Crystal, Space group, Case, Method, Atomic volume [A^3/atom], measured
zinc-blende ZnS, -, -, Stillinger-Weber (force field), 19.8, volume 19.78 Å³/atom (diffraction)
NbP, P-6m2, -, SevenNet-l3i5 (machine-learned potential), 16.1, -
RbBr, Pm-3m, +2% biaxial strain in the (001) plane, optB88-vdW, 36.1, unstrained RbBr (Fm-3m): volume 40.65 Å³/atom (diffraction)
CrFeCl4, Cm, +1.2% biaxial strain in the (001) plane, DFT (LDA), 19.4, -
Nowotny–Juza lithium zinc arsenide, -, -, r2SCAN+D3(BJ), 16.8, -
PbRuO3, I4/mcm, -, MACE-MPA-0 (machine-learned potential), 12.8, -
BaSrW2O8, I-4, +0.75% biaxial strain in the (001) plane, DFT-PBEsol, 15.6, -
Tl3B2Ta2NbO12, Amm2, -, SevenNet-l3i5 (machine-learned potential), 13.9, -
Y3Si6N11, P4bm, +2% uniaxial strain along [001], DFT-PBE, 12.3, -
ordered Zr0.5Ti0.5Ge, Amm2, +2% (001) biaxial strain, DFT (LDA), 16.8, -
TaSbS5, I4mm, -, DFT-r2SCAN, 34.3, -
NaAgSe, P4/nmm, -, DFT-r2SCAN, 21.6, -